Task: estimate the r2SCAN meta-GGA result for monoclinic Y6C3S2 [C2/m].
Answer: volume per atom 20 A^3/atom

Q: What does r2SCAN+rVV10 give for monoclinic Tl2PaI4Br2 [C2/m]?
A: The volume per atom is 40 A^3/atom.

Q: What does r2SCAN meta-GGA give for CrIr4CuGa2 [P4/mmm]?
A: The volume per atom is 13 A^3/atom.

Q: What does r2SCAN meta-GGA give for rhombohedral HfNb2Fe9 [R-3m]?
A: The volume per atom is 14 A^3/atom.

Task: estimate the r2SCAN meta-GGA result for monoclinic FeCo3 [P2/m].
Answer: volume per atom 11 A^3/atom

Task: estimate the r2SCAN meta-GGA result for monoclinic BaTiO3 [P21/m].
Answer: volume per atom 19 A^3/atom
Measurements on BaTiO3 (R3m) find a volume of 12.83 Å³/atom (diffraction).

Q: What does r2SCAN+U give for monoclinic LaCuMgFeO6 [Pc]?
A: The volume per atom is 11 A^3/atom.

Task: estimate the r2SCAN meta-GGA result for tetragonal Pd12ZnBi3 [P4/mmm].
Answer: volume per atom 17 A^3/atom

Task: estimate the r2SCAN meta-GGA result for Mn5Co [Cmmm].
Answer: volume per atom 14 A^3/atom

Task: estimate the r2SCAN+U result for monoclinic CaLa3Ti4O12 [Pm].
Answer: volume per atom 12 A^3/atom

Q: What does r2SCAN+rVV10 give for monoclinic CoTaSe2 [P21/c]?
A: The volume per atom is 19 A^3/atom.

Task: estimate the r2SCAN meta-GGA result for monoclinic K2Os3O5Cl7 [C2/c].
Answer: volume per atom 21 A^3/atom

Task: estimate the r2SCAN meta-GGA result for tetragonal PdAu6 [P4/mmm].
Answer: volume per atom 18 A^3/atom

Task: estimate the r2SCAN meta-GGA result for monoclinic CaAl2Si3O10 [Cc].
Answer: volume per atom 14 A^3/atom

Q: What does r2SCAN meta-GGA give for trigonal K2SO3 [P-3m1]?
A: The volume per atom is 18 A^3/atom.

Task: estimate the r2SCAN meta-GGA result for cubic YScPdCu [F-43m].
Answer: volume per atom 19 A^3/atom

Q: What does r2SCAN meta-GGA give for triclinic KSnF3 [P-1]?
A: The volume per atom is 19 A^3/atom.
Measurements on KSnF3 (P-1) find a volume of 19.00 Å³/atom (293 K, diffraction).

Q: What does r2SCAN meta-GGA give for orthorhombic GaSn [Cmcm]?
A: The volume per atom is 23 A^3/atom.

Q: What does r2SCAN meta-GGA give for Rb3Be2F8 [R-3m]?
A: The volume per atom is 16 A^3/atom.

Q: What does r2SCAN meta-GGA give for Ag5BiSe4 [Immm]?
A: The volume per atom is 24 A^3/atom.

Task: estimate the r2SCAN meta-GGA result for NbRh6Zn5 [Cmmm].
Answer: volume per atom 14 A^3/atom

Task: estimate the r2SCAN meta-GGA result for cubic MgZrIrGa [F-43m].
Answer: volume per atom 17 A^3/atom

Q: What does r2SCAN meta-GGA give for tetragonal Ti4Zn5 [I4/mmm]?
A: The volume per atom is 15 A^3/atom.

Task: estimate the r2SCAN meta-GGA result for tetragonal ordered SrZn2Sn0.5Si1.5 [P-4m2].
Answer: volume per atom 20 A^3/atom